First-principles data

r2SCAN predicts that LiMg2NTe (P4/mmm, No. 123) has a volume of 15.9 Å³/atom.

r2SCAN predicts that Zr2Pd2Ag2InAl (P-4m2, No. 115) has a volume of 17.8 Å³/atom.

HSE06 gives Rb2ZnSe2 (Ibam, No. 72) a volume of 32.8 Å³/atom.

WC gives Ta2WB6 (R-3m, No. 166) a volume of 9.0 Å³/atom.

PBEsol predicts that NiAs-type RhBi has a volume of 20.6 Å³/atom. Experiment gives it a volume of 20.55 Å³/atom (diffraction).

LDA predicts that LaAgMgCd4 (P4/mmm, No. 123) has a volume of 23.1 Å³/atom.

PBEsol gives Ta3Pd (Pm-3n, No. 223) a volume of 16.9 Å³/atom.

LDA predicts that Zr2CuGe (P4/mmm) has a volume of 16.9 Å³/atom.

PET-OMat-S (machine-learned potential) predicts that GdTaO4 (P2/c) (-1% biaxial strain in the (001) plane) has a volume of 12.8 Å³/atom. When unstrained GdTaO4 (P2/c) is measured, the volume is 12.61 Å³/atom (diffraction).

rev-vdW-DF2 predicts that AuNCO (P2_1/m, No. 11) has a volume of 15.7 Å³/atom.

PET-OMat-S (machine-learned potential) gives Ru2CuPtO8 (Immm) (-0.5% biaxial strain in the (100) plane) a volume of 10.6 Å³/atom.

HSE06 gives HfPdAgCd (F-43m, No. 216) a volume of 18.1 Å³/atom.

HISS predicts that Cs2MoF5 (P4/mmm, No. 123) (remark: not the ground state) has a volume of 23.4 Å³/atom.

TM predicts that CrSi2-type TaGe2 (P = 10 GPa) (remark: doubtful: the cell isn't fully relaxed) has a volume of 15.0 Å³/atom. In the lab, TaGe2 (P6222) at ambient pressure shows a volume of 15.79 Å³/atom (diffraction).

PET-MAD-S 1.6 (machine-learned potential) predicts that Ra2LaAsO6 (Fm-3m) has a volume of 15.4 Å³/atom.

r2SCAN gives Rh7Ga (Fm-3m, No. 225) (+1.6% uniaxial deformation along [001]) a volume of 13.8 Å³/atom.

rVV10 predicts that ZrSn2S2Se4 (P3m1, No. 156) (-1.2% uniaxial deformation along [0001]) has a volume of 25.5 Å³/atom.

rVV10 gives Pt2Si2SO5 (Cm) a volume of 14.6 Å³/atom.

r2SCAN gives BaPb2MgO (P4/mmm, No. 123) a volume of 27.4 Å³/atom.

N12 gives Ti2TaAl3 (Cmmm, No. 65) a volume of 15.9 Å³/atom.

TPSSh predicts that RbK2YI6 (R-3, No. 148) has a volume of 52.0 Å³/atom.

r2SCAN gives ZrIrGa5 (P4/mmm, No. 123) a volume of 17.0 Å³/atom.

r2SCAN gives InScCu2O2Te2 (P4mm, No. 99) (P = 10 GPa) a volume of 15.9 Å³/atom.

PBEsol predicts that ErIrSi3 (I4mm, No. 107) has a volume of 16.7 Å³/atom.

HISS predicts that Co2PtNi (I4/mmm, No. 139) (ε_biax = -2% in the (100) plane) (remark: doubtful: the run may have ended in a false, metastable or unconverged electronic or spin state) has a volume of 13.2 Å³/atom.

HSE06 gives V4NiPd (Cmmm, No. 65) (ε_biax = +3% in the (001) plane) a volume of 13.1 Å³/atom.

SevenNet-0 (machine-learned potential) gives Co2Ni3Ag (P4/mmm, No. 123) (ε_biax = -0.75% in the (001) plane) a volume of 12.1 Å³/atom.

SevenNet-l3i5 (machine-learned potential) predicts that W3Ru (Pm-3m, No. 221) has a volume of 15.9 Å³/atom.

r²SCAN+SOC predicts that Li3AgI4 (I-42m) has a volume of 33.5 Å³/atom.

r²SCAN+rVV10 gives ZrV2S2Se4 (C2, No. 5) a volume of 21.2 Å³/atom.

r²SCAN+rVV10 predicts that HfZrPtTeS5 (Cm) has a volume of 23.3 Å³/atom.

BEEF-vdW gives HfTi2GaB (P4/mmm, No. 123) a volume of 16.5 Å³/atom.